Within DFT-LDA, Ca₃STe₂ (space group P3̄m1) is found to have a formation energy from the elements of -1.9 eV atom⁻¹.

MgW₄AlC₂ (space group P6̄m2) was studied in HSE06 hybrid DFT, where its density of states within about 0.2 eV of the Fermi energy equals 0.459 states/eV per atom.

Li2InGaSe4 (space group I-4) was studied in PET-OMat-S+D3(BJ) (machine-learned potential), where its elastic stiffness constant C44 equals 23.56 GPa, its νH equals 0.317, its longitudinal sound speed in the polycrystalline material equals 3.670 km s⁻¹, its vt (polycrystal) equals 1.900 km s⁻¹ and its θD from elastic constants equals 219.0 K.

Within r2SCAN meta-GGA, Cs₂TaNbO₆ (space group Imm2) is found to have a harmonic average of the effective mass of holes over crystal directions of 2.710 m_e.

CdZnSSe (space group Pmm2) ((001) in-plane biaxial strain of +1.2%) was studied in Stillinger-Weber (force field), where its cell volume per atom equals 24 Å3/atom.

Within MS1, InAl₂PAs₂ (space group Imm2) (at a pressure of 1 GPa) is found to have a cell volume per atom of 24 Å3/atom.

Within HSE06 hybrid DFT, Cs2PbCl2At2 (space group I4/mmm) (at 1.5 GPa) is found to have a calculated bandgap of 2.9 eV.

Sn₄PbGeS₂Te₄ (space group Cm) was studied in DFT-LDA (remark: doubtful: it includes the strain energy of another functional's geometry), where its ΔH_mix relative to Sn₂GeSTe₂ (P3m1) and Sn₂PbSTe₂ (P3m1) equals 4.339 meV/atom.

Within MGGAC, Nb3W4Mo (space group P4/mmm) is found to have a density of states within about 0.2 eV of the Fermi energy of 0.477 states/eV per atom.

Within DFT (PBEsol), Al₂Ga₂PAsSb₂ (space group Amm2) is found to have a formation energy from the elements of -0.2 eV atom⁻¹.

Within PET-OMAD-S (machine-learned potential), cubic SrF2 (space group Fm-3m) is found to have a B0 of 74 GPa. In the lab, it shows a bulk modulus of 71.37 GPa (298 K, ultrasonic pulse superposition).

Within DFT-LDA, YAlIn₂F₈ (space group P1̄) is found to have a conduction-band effective mass of 0.52 m_e.

Zr4AuCu (space group I422) was studied in r2SCAN meta-GGA, where its formation energy from the elements equals -0.3 eV atom⁻¹.

Within DFT (PBEsol), ScGe₂TaO₈ (space group I4̄m2) is found to have a formation energy from the elements of -2.4 eV atom⁻¹.

Within HSE12, PdRhCo3 (space group Cmmm) (remark: doubtful: the cell isn't fully relaxed) is found to have a calculated bandgap of 0.0 eV.

Within HSE06 hybrid DFT, Y₂SbO₂ (space group I4/mmm) is found to have a B0 of 79 GPa.

CdLa₂N₂ (space group I4/mmm) was studied in SOGGA, where its density of states within about 0.2 eV of the Fermi energy equals 0.276 states/eV per atom.

GaAl₃As₄ (space group P4̄3m) ((001) in-plane biaxial strain of -3%) was studied in GFN1-xTB (tight binding), where its strain-induced change in total energy equals 11.07 meV/atom and its half-trace of the in-plane stress tensor (compression negative) equals -2.796 GPa.

Within HSE06 hybrid DFT, YRhAuIn (space group Pmmm) is found to have a calculated bandgap of 0.0 eV.

Within HSE06 hybrid DFT, LiScIrSb (space group F-43m) is found to have a calculated bandgap of 1.4 eV.

Within r2SCAN meta-GGA, Sr3CaSe8 (space group P2) (+1.6% uniaxial strain along [001]) (remark: without LO-TO splitting) is found to have a highest phonon wavenumber at q = 0 (without LO–TO splitting) of 249 cm⁻¹.

AlBN₂ (space group P3m1) ((0001) in-plane biaxial strain of +1%) was studied in HSE06 hybrid DFT, where its calculated minimum vertical band gap equals 6.377 eV.

YTiS (space group P4/nmm) was studied in TM, where its cell volume per atom equals 20 Å3/atom.

YCuSn (space group P6₃mc) was studied in HISS, where its density of states within about 0.2 eV of the Fermi energy equals 0.102 states/eV per atom.